Computed values

Ca3AsBrCl2 (P4/mmm, tetragonal) by DD-r2SCANH => computed VBM–CBM gap 3.44 eV
SnS2 (Fd-3m, cubic) by DFT (PBEsol) => computed VBM–CBM gap 1.06 eV [experimental value: SnS2 (P-3m1): band gap = 2.28 eV (single crystal, 300 K, indirect, XPS and IPES)]
Ga8P7As (R3m) by DFT-LDA => computed VBM–CBM gap 1.28 eV
CuTaTi (P4/nmm, tetragonal) by vdW-DF2 => computed VBM–CBM gap 0.00 eV
rhombohedral Al4C3 by DFT (PBEsol) => computed VBM–CBM gap 1.24 eV [experimental value: band gap = 2.3 eV (single crystal, optical absorption)]
CuIrCa (Imma, orthorhombic), cell parameters taken from CaIrPd by LAK => computed VBM–CBM gap 0.00 eV
PdZr2Si2 (C2/m, monoclinic) by HSE06 hybrid DFT => computed VBM–CBM gap 0.00 eV
HgMgTe2 (P-4m2, tetragonal) by HSE06 hybrid DFT => computed VBM–CBM gap 1.36 eV